First-principles data

PBEsol gives the (11-20) surface of SnGe4SeTe4 (space group R3m) (8.4 Å film) an electron affinity χ of 4.1 eV.
MACE-MPA-0 (machine-learned potential) gives Sr3BaO4 (space group Pm-3m, No. 221) a V/N of 19 Å³/atom.
PET-OMAD-S+D3(BJ) (machine-learned potential) predicts that BiSbSTe2 (space group R3m, No. 160) has an isotropic shear modulus μ (Hill approximation) of 23.70 GPa, an E_Hill of 61.27 GPa, a C11 of 85.67 GPa, a C12 of 29.46 GPa, a C13 of 38.00 GPa and a C33 of 63.17 GPa.
PW91 predicts that a Cd3SSeTe(010) slab (space group Imm2, No. 44) (film 4.4 angstroms in thickness) has an E_vac − E_VBM of 5.5 eV.
LDA predicts that a cubic boron monophosphide(110) slab (film 4.8 angstroms in thickness) has a ⟨dNN⟩ of 1.906 angstrom, a slab thickness between the outermost nuclei of 3.494 angstrom and a separation of the closest pair of atoms of 1.898 angstrom.
r2SCAN gives TaSi (space group Fm-3m, No. 225) a V/N of 17 Å³/atom.
PET-OMAD-S+D3(BJ) (machine-learned potential) gives Al4AsPSb2 (space group Pm) a V/N of 24 Å³/atom.
PET-MAD-S 1.6 (machine-learned potential) gives the (11-20) surface of θ-TaN (space group P-6m2) (7.3 Å film) a γ_surf of 3.3 J/m2.
PBE gives a Zr2Hf2CN3(11-20) slab (space group R3m, No. 160) (film 6.4 angstroms in thickness) an E_vac − EF of 3.2 eV.
optB88-vdW predicts that an isolated sheet of SnBaPCl (space group R3m, No. 160) (1-layer-thick film) (remark: doubtful) has an E_vac − E_VBM of 4.9 eV.
LDA gives a (100)-oriented film of InAu3 (film thickness ~7 Å) a density of states within about 0.2 eV of the Fermi energy of 0.386 states/eV per atom.
r²SCAN+D3(BJ) predicts that AgScP2S6 (space group P-31c, No. 163) has an a-axis length of 6.151 angstrom and a c lattice constant of 12.83 angstrom. Measurements on it find a = 6.174, c = 12.897 Å (diffraction).
MACE-MPA-0+D3(BJ) (machine-learned potential) predicts that Sn3ZnO4 (space group Pmm2) has a lowest q = 0 optical phonon frequency ν_opt (minus sign if imaginary) of 61.92 cm⁻¹.
r2SCAN gives a neutral missing nickel atom (v_{Ni}) (next to 4 Ni, 4 Pd and 4 Pt) in Ni4Pd2PtFe (space group P4mm, No. 99) (32 atoms/cell) a density of states within about 0.4 eV of the Fermi energy of 0.866 states/eV per atom, a spin polarization P close to the Fermi level of -60.89 %, a net μ_spin per cell of 28.56 μ_B and a maximum local spin moment of 3.263 μ_B.
PET-MAD-S 1.6 (machine-learned potential) predicts that AlPbGeH (space group P3m1, No. 156) has an ω_max(Γ) of the simulation cell of 1452 cm⁻¹.
PBE+D3(BJ) gives a neutral Ga interstitial in hexagonal InGaO3 (space group P63/mmc) (30-atom cell) a theoretical largest eigenvalue gap in the neighborhood of the Fermi level of 0.966 eV and a theoretical energy of the lowest unoccupied state relative to the highest occupied state of 0.000 eV. In the lab, undoped InGaO3 (β-Ga2O3 type, C2/m) shows a band gap of 3.3 eV (approximate).
PBE gives a NbZr2N3(10-10) slab (space group P-3m1, No. 164) (film 11.1 angstroms in thickness) an E_vac − EF of 3.8 eV.
rSCAN predicts that a neutral Pd vacancy in LiPd (space group P-6m2) (36-atom cell, Li-rich) (remark: doubtful: it includes the strain energy of another functional's geometry) has an E_f of 1.0 eV.
PBE+D3(BJ) predicts that an isolated sheet of SbGaSe2Te (space group R3m, No. 160) (3L) has a cleavage energy of 0.5 J/m2.
PBEsol predicts that neutral hydrogen in an interstitial position (H_{i}) in spinel trihafnium tetranitride (N-rich limit, 28-atom supercell) has an E_f of 0.7 eV.
PBEsol gives neutral carbon in an interstitial position (C_{i}) in tetragonal moly disilicide (27 atoms/cell) a density of states within about 0.4 eV of the Fermi energy of 0.179 states/eV per atom.
PBEsol predicts that a δ′-niobium mononitride(10-10) slab (space group P63/mmc, No. 194) (film 12.8 angstroms in thickness) has a density of states within about 0.2 eV of the Fermi energy of 0.448 states/eV per atom.
PBEsol predicts that Hf2GeSiO8 (space group C2/m, No. 12) has a V/N of 11 Å³/atom.
LDA predicts that a niobium diarsenide(100) slab (space group C2/m, No. 12) (film 4.0 angstroms in thickness) has a density of states within about 0.2 eV of the Fermi energy of 0.729 states/eV per atom.
PBEsol predicts that a SnGaCa2(010) slab (space group Amm2, No. 38) (film 4.5 angstroms in thickness) has a γ_surf of 0.8 J/m2.
HSE06@PBE gives an orthorhombic magnesium silicon nitride(010) slab (space group Pna21, No. 33) (film 12.9 angstroms in thickness) a theoretical bandgap of 4.3 eV. As measured, bulk MgSiN2 (wurtzite-type superstructure, orthorhombic, Pna21) has a band gap of 5.6 eV (powder, X-ray absorption and emission spectroscopy).
PBE predicts that Zn3SSe2 (space group P63mc) has an a-axis length of 3.976 angstrom, a c lattice constant of 19.59 angstrom, a density ρ of 4.780 g/cm3, a ⟨dNN⟩ of 2.416 angstrom and a separation of the closest pair of atoms of 2.360 angstrom.
PBE gives the (11-20) surface of In3Ga2P2As3 (space group R3m) (4.2 Å film) an E_vac − E_VBM of 5.3 eV.
PET-OMAD-S (machine-learned potential) predicts that a ZnCd2S2Se(010) slab (space group Imm2, No. 44) (film 18.2 angstroms in thickness) has a γ_surf of 0.4 J/m2.
PBE gives a neutral missing silicon atom (v_{Si}) (site 3 of 5) in GeSi5 (space group P2/m, No. 10) (Si-rich limit, 24-atom supercell) (remark: doubtful: the cell, or its vacuum, may be too small for this result) an E_f of 2.9 eV.
SevenNet-l3i5 (machine-learned potential) gives Te5S3 (space group Pm-3m, No. 221) a V/N of 27 Å³/atom.
WC gives the (10-10) surface of w-BN (space group P63mc) (13.2 Å film) a theoretical smallest direct gap of 4.595 eV. Experiment gives BN (hexagonal layered, P63/mmc) a smallest direct gap of 6.36 eV (film, 300 K, photocurrent excitation spectroscopy).